1. VZrSi2O7 (C2), neutral oxygen monovacancy (site 3 of 4), 33-atom supercell: PBEsol total magnetization of the cell 8.999 Bohr magnetons, largest on-site spin moment 2.470 Bohr magnetons
2. Pt2Cu3Al2 (R3m): HSE06 (remark: doubtful: it includes the strain energy of another functional's geometry) E_form -0.3 eV per atom
3. Nb2Na2Se3S (P3m1), neutral sodium monovacancy (next to 3 S and 3 Se), 32-atom supercell: LDA (remark: doubtful) total magnetization of the cell 0.000 Bohr magnetons, largest on-site spin moment 0.000 Bohr magnetons
4. Co4IrNb (F-43m), neutral niobium monovacancy, 24-atom supercell: r2SCAN density of states within about 0.4 eV of the Fermi energy 0.926 states/eV per atom, spin polarization ratio near the Fermi energy -49.47 %, total magnetization of the cell 30.68 Bohr magnetons, largest on-site spin moment 1.987 Bohr magnetons
5. Hf6CN5 (P2/m), neutral oxygen interstitial, 24-atom supercell: r2SCAN density of states within about 0.4 eV of the Fermi energy 0.187 states/eV per atom
6. Ge7Si (P21/m): r2SCAN cell parameter a 9.500 Å, b-axis length 3.977 Å, c-axis lattice parameter 9.501 Å
7. Co3RuSi8 (Fmmm), neutral silicon antisite on the cobalt site (site 2 of 2), 24-atom supercell: HISS density of states within about 0.4 eV of the Fermi energy 0.205 states/eV per atom
8. HgCdZnO3 (C2/m): HSE06 conduction-band effective mass 0.25 m₀
9. Ga8Ni6Mg (R-3), (0001)-oriented surface, slab thickness = 9.6 Å: HSE06 density of states within about 0.2 eV of the Fermi energy 0.242 states/eV per atom
10. Al2NiCoIr2Hf2 (P-4m2): PBEsol cell parameter a 4.348 Å, c-axis lattice parameter 6.168 Å, D_calc 13.00 g/cm3, mean nearest-neighbor separation 2.664 Å, average bond length from Al to its 8 closest atoms 2.665 Å
11. SnI2O6F2 (P21): RS-DDH calculated width of the largest electronic gap close to EF 5.934 eV, calculated E_LUMO − E_HOMO 5.934 eV; vs experimental value: band gap = 4.08 eV
12. W2Ir3Zn (P4/mmm), Cd substituting for Zn, 1 in 4: HSE06 density of states within about 0.4 eV of the Fermi energy 0.353 states/eV per atom
13. AgNa2SbBr6 (R3), substitutional tellurium on the bromine site (site 1 of 2), 1 of 24 replaced: PBEsol (remark: doubtful) substitutional energy 2.1 eV
14. MoTiHf2Si2 (P2_1/m), (100)-oriented surface, slab thickness = 13.8 Å: r2SCAN WF 3.2 eV
15. Cu2AgO4 (P-1), substitutional cadmium on the copper site (site 1 of 2), 25% Cd doping: PBEsol density of states within about 0.4 eV of the Fermi energy 0.397 states/eV per atom
16. AgCo4Nb2Ti (C2/m): WC net magnetic moment μ 0.3 Bohr magnetons per atom
17. NaRhF6 (Fm-3m): SevenNet-l3i5 (machine-learned potential) (remark: without LO-TO splitting) maximum zone-center phonon frequency (no LO-TO splitting) 620 cm⁻¹
18. LaCr2Si2C (P4/mmm), Sb substituting for Cr, 1 in 8: LDA density of states within about 0.4 eV of the Fermi energy 0.656 states/eV per atom, spin polarization ratio near the Fermi energy 4.35 %, total magnetization of the cell 4.102 Bohr magnetons, largest on-site spin moment 0.831 Bohr magnetons
19. RhRuCaC2 (I-4m2), (100)-oriented surface, slab thickness = 11.1 Å: r2SCAN WF 4.7 eV
20. Al5Ni2Ti, (100)-oriented slab, roughly 8 angstroms thick, using the ordered phase's crystallographic axes: PBEsol density of states within about 0.2 eV of the Fermi energy 0.541 states/eV per atom
21. Cu2Co3RuTi6 (P4mm), substitutional iron on the ruthenium site, 1 of 4 replaced: PBEsol (remark: doubtful: two programs disagree under PBEsol) total magnetization of the cell 1.025 Bohr magnetons
22. W5Mo5Ge6 (P1), neutral Ge vacancy (next to 5 Mo and 5 W), 32-atom cell: LDA density of states within about 0.4 eV of the Fermi energy 0.602 states/eV per atom
23. Zn2MgS2Se (Imm2), substitutional antimony on the magnesium site, 1 of 9 replaced: HSE06 (remark: doubtful) calculated width of the largest electronic gap close to EF 0.994 eV
24. Ti2CoS4 (C2/m): LDA density of states within about 0.2 eV of the Fermi energy 0.604 states/eV per atom